Calculated properties

niobium boride Nb$_{3}$B$_{4}$ (Immm), uniaxial [100] strain of +3.6%; r2SCAN meta-GGA; volume 10.7 Å3/atom [lab value: unstrained Nb3B4 (Immm): volume = 10.97 Å³/atom (diffraction)]
cesium scandium cadmium fluoride CsScCdF$_{6}$ (P312); r2SCAN meta-GGA; calculated E$_{g}$ (direct) 5.926 eV
Sc$_{3}$Ir$_{2}$Cd$_{3}$ intermetallic (P-62m); HSE06 hybrid DFT; DOS near E$_{F}$ (about ±0.2 eV) 0.482 states/eV per atom; VRH shear modulus G 45.45 GPa; Hill-averaged Young's modulus 119.1 GPa; stiffness matrix element C11 169.8 GPa; stiffness matrix element C12 88.54 GPa; stiffness matrix element C13 62.17 GPa
thiourea (CH$_{4}$N$_{2}$S) (Pnma), at a pressure of 2 GPa; HSE06+D3; longest C–neighbour distance in the first coordination sphere 1.326 Å; relative volume change -12.92 %
C$_{6}$H$_{11}$AuCl$_{2}$S$_{3}$ (P2$_{1}$2$_{1}$2$_{1}$), uniaxial [001] strain of -1%; DD-RSH-CAM; calculated E$_{g}$ (direct) 6.353 eV
Re$_{5}$Al intermetallic (Cmmm); HSE06 hybrid DFT; calculated band gap 0.00 eV
La2Au4Zn2AlGa (C222), +1.8% shear strain between [100] and [010]; DFT (PBEsol); elastic strain energy 0.649 meV/atom; shear stress component 0.560 GPa
CsCl-type MnRh, magnetic ordering: UUD; EV93; DOS near E$_{F}$ (about ±0.4 eV) 0.926 states/eV per atom; spin polarization near the Fermi level 13.05 %; highest spin magnetic moment among all atomic sites 3.600 μ_B [lab value: MnRh (tetragonal CuAu (L1_0) type, P4/mmm): ordered moment = 2.3 μB (for Mn, 77 K, neutron diffraction)]
Al2NiCu2 (I4/mmm); MS-PBEl; calculated band gap 0.00 eV
Pd$_{12}$AuSn$_{3}$ intermetallic (P4/mmm); TASK; 589 nm reflectivity 62.64 %; refractive index at 589 nm 2.847; 589 nm extinction coefficient 3.960; refractive index at 193 nm 1.325; 193 nm extinction coefficient 1.644
AgAlZrSe4 (I-4); SCAN+rVV10 (remark: doubtful: it includes the strain energy of another functional's geometry); ΔE$_{f}$ -0.88 eV/atom
barium manganese arsenide BaMnAs (P4/nmm), keeping the BaMnP lattice; DFT (PBEsol); DOS near E$_{F}$ (about ±0.2 eV) 0.631 states/eV per atom; spin polarization near the Fermi level -22.29 %; highest spin magnetic moment among all atomic sites 1.894 μ_B; magnetocrystalline anisotropy energy density (positive for an easy axis) 0.865 MJ/m³; orbital magnetic moment μ$_{L}$ of the most magnetic species 0.024 μ_B
Sc$_{3}$VRu$_{4}$ intermetallic (R-3m), +0.75% isotropic strain within the (0001) plane; PET-OMat-S (machine-learned potential); elastic strain energy 1.155 meV/atom; mean in-plane stress (negative in compression) 1.564 GPa
TiMnAu4Zn2 (P4/mmm); r2SCAN meta-GGA; DOS near E$_{F}$ (about ±0.2 eV) 0.509 states/eV per atom; spin polarization near the Fermi level -4.12 %; highest spin magnetic moment among all atomic sites 4.176 μ_B
V$_{2}$In intermetallic (Cmcm); DFT-LDA (remark: without LO-TO splitting); highest-frequency Γ mode without LO–TO splitting 312 cm^-1
WMo$_{2}$S$_{2}$Se$_{4}$ (Cm); rev-vdW-DF2; ΔE$_{f}$ -0.76 eV/atom
Ir$_{5}$GaAl$_{4}$ intermetallic (P4/mmm); r2SCAN meta-GGA; stiffness matrix element C33 374.6 GPa; stiffness matrix element C44 125.2 GPa; VRH Poisson's ratio 0.315; v$_{L}$ (polycrystal) 5.284 km/s; transverse wave speed c$_{T}$ in a polycrystalline solid 2.747 km/s; Debye temperature from elastic constants 384.4 K
MnPt$_{2}$Pd$_{8}$ intermetallic (C2/m), NM calculation; N12 (remark: doubtful: it includes the strain energy of another functional's geometry); total energy relative to the ferromagnetically initialized calculation 1287 meV per Mn atom
thallium manganese tin telluride Tl$_{2}$MnSnTe$_{4}$ (I-42m), +2% isotropic strain within the (001) plane; DFT (PBEsol); highest spin magnetic moment among all atomic sites 3.972 μ_B; elastic strain energy 2.982 meV/atom; mean in-plane stress (negative in compression) 0.844 GPa
zinc aluminum tin nitride ZnAl$_{2}$SnN$_{4}$ (Pm); HSE06 hybrid DFT; conduction-band effective mass 0.22 mₑ
SbSeBr (P6$_{3}$mc); HSE06+D3; calculated band gap 1.46 eV [lab value: SbSeBr (Pnma): band gap = 1.92 eV (single crystal, photoconductivity spectrum)]
InAl5As5Sb (Cm); r2SCAN meta-GGA; volume 24.8 Å3/atom
barium manganese nickel phosphide BaMnNiP$_{2}$ (I-4m2), applied [001]–[100] shear of +3%; HSE06 hybrid DFT; calculated band gap 0.00 eV
Sr$_{2}$Zn$_{2}$GeSn (P-6m2); DFT (PBEsol); volume 25.6 Å3/atom